{"compound": "(101)-oriented Bi₂O₂Se surface", "space_group": "No. 139", "system": "7.4-Å-thick slab", "method": "PBE+D3(BJ)", "EA [eV]": 3.05}
{"compound": "(100)-oriented Sc₅InN₆ surface", "space_group": "No. 12", "system": "4.8-Å-thick slab", "method": "RPBE", "theoretical band gap [eV]": 0.00}
{"compound": "FeB", "system": "(001) film, ~7 Å thick, outermost B replaced by Al", "method": "GGA-PBE", "DOS within ~0.2 eV of E_F [states/eV per atom]": 0.646, "spin polarization near the Fermi level [%]": -37.79, "largest local magnetic moment (spin contribution) [Bohr magnetons]": 1.808}
{"compound": "ferrite (Fe)", "system": "neutral interstitial H atom (Hᵢ), simulation box of 32 atoms", "method": "r²SCAN", "maximum host-atom displacement [angstrom]": 0.071}
{"compound": "(110)-oriented InAs surface", "system": "10.9-Å-thick slab", "observed": "bulk InAs (cubic, F-43m): band gap = 0.36 eV (300 K)", "method": "RPBE", "theoretical band gap [eV]": 0.64}
{"compound": "WS₂", "space_group": "No. 194", "system": "sheet, 2L", "method": "LDA", "cleaving energy [J m-2]": 0.20}
{"compound": "ScGaAl2N4", "space_group": "Cm", "system": "(010) surface, 4.9 Å film", "method": "GGA-PBE", "EA [eV]": 3.13}
{"compound": "W₃MoS₄Te₄", "space_group": "No. 6", "system": "P replacing S (P_S) (site 2 of 4), 1 out of 8", "method": "r²SCAN+D3(BJ)", "DOS within ~0.4 eV of E_F [states/eV per atom]": 0.235}
{"compound": "In₃AlGa₂N₆", "space_group": "No. 8", "method": "PBEsol+D3", "harmonic mean of the directional hole effective masses [m_e]": 0.210, "energy relative to the composition-weighted average of InGaN₂ and InAlN₂ in their R3m forms [meV per atom]": -0.784}
{"compound": "alpha-cristobalite SiO₂", "space_group": "No. 96", "observed": "SiO2 (phase not stated): band gap = 9.0 eV (indirect)", "method": "HSE06@PBE", "theoretical band gap [eV]": 7.57}
{"compound": "(101̄0)-oriented hcp Zn surface", "space_group": "No. 194", "system": "9.0-Å-thick slab", "observed": "Zn (P63/mmc): mean surface energy = 0.83 J/m² (solid at melting point)", "method": "LDA (VWN)", "remark": "doubtful: it includes the strain energy of another functional's geometry", "specific surface energy [J m-2]": 0.98}
{"compound": "marcasite-type OsP2", "space_group": "Pnnm", "system": "(010) surface, 8.8 Å film", "method": "HSE", "EA [eV]": 4.97}
{"compound": "(111)-oriented B32 LiZn surface", "system": "14.0-Å-thick slab", "method": "LDA", "DOS within ~0.2 eV of E_F [states/eV per atom]": 0.407}
{"compound": "B1 AlN", "observed": "AlN (P63mc): volume = 10.43 Å³/atom (diffraction)", "method": "GGA-PBE", "cell volume per atom [Å³/atom]": 8.5}
{"compound": "In₂GaAsSb₂", "space_group": "No. 6", "system": "neutral In-on-As antisite (In_As) (next to 2 Ga and 2 In), simulation box of 24 atoms", "method": "GGA-PBEsol", "theoretical E_LUMO − E_HOMO [eV]": 0.000}
{"compound": "WZrS₄", "space_group": "No. 187", "system": "neutral W vacancy (V_W), simulation box of 24 atoms", "method": "PBE+D3(BJ)", "remark": "doubtful", "DOS within ~0.4 eV of E_F [states/eV per atom]": 0.497}